First-principles data

Ruddlesden-Popper Sr2TiO4 (space group I4/mmm), Cu substituting for Ti, 1 in 5 / r2SCANh / calculated largest energy gap near the Fermi level: 1.675 eV / calculated ε(lowest unoccupied) − ε(highest occupied): 0.726 eV / total magnetization of the cell: 1 Bohr magnetons / maximum local spin moment: 0.359 Bohr magnetons; vs experimental value: undoped Sr2TiO4 (I4/mmm): band gap = 3.52 eV (powder, 295 K, diffuse reflectance)
AgCuCdGeSe4 (space group I-4), Au atom occupying a Cd lattice site, 1 of 4 replaced / hybrid DFT (HSE06) / calculated largest energy gap near the Fermi level: 0.703 eV / calculated ε(lowest unoccupied) − ε(highest occupied): 0.000 eV
Zn8S4Se3Te (space group Pmm2), neutral Zn vacancy (site 5 of 5), 32-atom supercell / hybrid DFT (HSE06) / calculated largest energy gap near the Fermi level: 2.163 eV / calculated ε(lowest unoccupied) − ε(highest occupied): 0.000 eV
BaTiAs2O8 (space group P-3), Cl atom occupying an O lattice site (4-fold site), 1 of 24 replaced / hybrid DFT (HSE06) / calculated largest energy gap near the Fermi level: 2.130 eV / calculated ε(lowest unoccupied) − ε(highest occupied): 1.482 eV / total magnetization of the cell: 1 Bohr magnetons / maximum local spin moment: 0.251 Bohr magnetons
K4RuN6O12 (space group R-3) / LC-ωPBE / calculated largest energy gap near the Fermi level: 9.772 eV / calculated ε(lowest unoccupied) − ε(highest occupied): 9.772 eV
Mg16O4AsS11 (space group Cm) / HSEsol / calculated largest energy gap near the Fermi level: 1.438 eV / calculated ε(lowest unoccupied) − ε(highest occupied): 1.438 eV / maximum local spin moment: 0.472 Bohr magnetons
LiHg2AlSe4 (space group I-4), Ag atom occupying a Hg lattice site (site 1 of 2), 1 of 10 replaced / r2SCAN+D3(BJ)-ATM / calculated largest energy gap near the Fermi level: 1.296 eV / calculated ε(lowest unoccupied) − ε(highest occupied): 0.000 eV
CsHF (space group C2/m) / hybrid DFT (HSE06) / calculated largest energy gap near the Fermi level: 7.144 eV / calculated ε(lowest unoccupied) − ε(highest occupied): 7.144 eV
K2Sb2SeTe3 (space group P1) / M06-HF / calculated largest energy gap near the Fermi level: 6.052 eV / calculated ε(lowest unoccupied) − ε(highest occupied): 6.052 eV
MgLaNO (space group Pmc21), neutral N vacancy, 32-atom supercell / DFT (r2SCAN) / calculated largest energy gap near the Fermi level: 0.672 eV / calculated ε(lowest unoccupied) − ε(highest occupied): 0.672 eV
alpha-Y2Si2O7 (space group P-1), neutral O vacancy (site 2 of 14), 44-atom cell / mBEEF / calculated largest energy gap near the Fermi level: 3.454 eV / calculated ε(lowest unoccupied) − ε(highest occupied): 3.454 eV
MgLa2GeO6 (space group R-3) / hybrid DFT (HSE06) / calculated largest energy gap near the Fermi level: 6.146 eV / calculated ε(lowest unoccupied) − ε(highest occupied): 6.146 eV
ordered InP0.375As0.625 (space group Cm), Hg atom occupying an In lattice site (site 6 of 6), 1 of 16 replaced / hybrid DFT (HSE06) / calculated largest energy gap near the Fermi level: 0.365 eV / calculated ε(lowest unoccupied) − ε(highest occupied): 0.000 eV
BaWN3 (space group P1), C substituting for N (site 6 of 6), 8.33% C / hybrid DFT (HSE06) / calculated largest energy gap near the Fermi level: 0.618 eV / calculated ε(lowest unoccupied) − ε(highest occupied): 0.618 eV / total magnetization of the cell: 1 Bohr magnetons / maximum local spin moment: 0.133 Bohr magnetons
monoclinic gallium sesquisulfide / DD-RSH-CAM / calculated largest energy gap near the Fermi level: 3.454 eV / calculated ε(lowest unoccupied) − ε(highest occupied): 3.454 eV; vs experimental value: band gap = 3.4 eV
In4GaAl3N8 (space group Cm), neutral N vacancy (site 6 of 8), 32-atom supercell / hybrid DFT (HSE06) (remark: doubtful: the moment doesn't fit the electron count, so bands are partly filled on this k-mesh) / calculated largest energy gap near the Fermi level: 1.670 eV / calculated ε(lowest unoccupied) − ε(highest occupied): 0.000 eV / total magnetization of the cell: 0.500 Bohr magnetons / maximum local spin moment: 0.082 Bohr magnetons